DFT results

| crystal | symmetry | case | theory | remark | result | lab value |
|---|---|---|---|---|---|---|
| CuGaS2 | Cc | - | hybrid DFT (HSE06) | - | calculated smallest direct gap 2.181 eV | CuGaS2 (chalcopyrite, I-42d): band gap 2.4 eV |
| Pb3SnS4 | Amm2 | biaxially strained by +1.6% in the (001) plane, cell otherwise fixed | hybrid DFT (HSE06) | - | calculated smallest direct gap 1.542 eV | - |
| Y3Tl3ZrTe8 | R-3m | - | DFT (r2SCAN) | - | calculated smallest direct gap 0.479 eV | - |
| CsMgAuSe2 | Cmme | - | hybrid DFT (HSE06) | - | calculated smallest direct gap 3.095 eV | - |
| IrTeBr | P3m1 | - | HSE06+D3(BJ) | - | calculated smallest direct gap 2.075 eV; m_h* (harmonic average over directions) 0.620 m0 | - |
| Ga6SbAs5 | Cm | - | r2SCAN0 | - | calculated smallest direct gap 1.838 eV | - |
| half-Heusler ZrIrSb | - | - | MN15-L | - | calculated smallest direct gap 2.300 eV | smallest direct gap 1.9 eV (powder, diffuse reflectance) |
| Cs2GaCl5 | I4mm | in the unit cell of Cs2InCl5 | AM05 | - | calculated smallest direct gap 3.636 eV | - |
| NaYIn2Br6 | R3 | - | hybrid DFT (HSE06) | - | calculated smallest direct gap 4.230 eV | - |
| ordered BeS0.5Se0.5 | I-42d | uniaxially strained by +1.6% along [100] | AM05 | - | calculated smallest direct gap 2.659 eV | - |
| AgLiHgSiSe4 | I-4 | - | hybrid DFT (HSE06) | - | calculated smallest direct gap 1.733 eV | - |
| Sc2O2Se | P-3m1 | - | hybrid DFT (HSE06) | - | calculated smallest direct gap 2.955 eV; m_h* (harmonic average over directions) 0.472 m0; shear modulus (VRH average) 77.59 GPa; E_Hill 196.1 GPa; elastic constant C11 228.7 GPa; elastic constant C12 91.83 GPa | - |
| SrTiO3 | R3c | - | DFT (LDA) | - | calculated smallest direct gap 2.033 eV | SrTiO3 (cubic perovskite): smallest direct gap 3.75 eV (298 K, Gamma-Gamma) |
| IBr | Cmcm | in the unit cell of ICl | optB88-vdW | doubtful: it relaxed to a cell whose proportions differ from the given one's by over 8% | calculated smallest direct gap 1.241 eV | - |
| ordered MgS0.6Se0.4 | Cm | - | DD-PBE0 | - | calculated smallest direct gap 4.565 eV | - |
| Ca6S5Se | C2/m | -3% uniaxial strain along [100] | vdW-DF3-opt2 | - | calculated smallest direct gap 2.731 eV | - |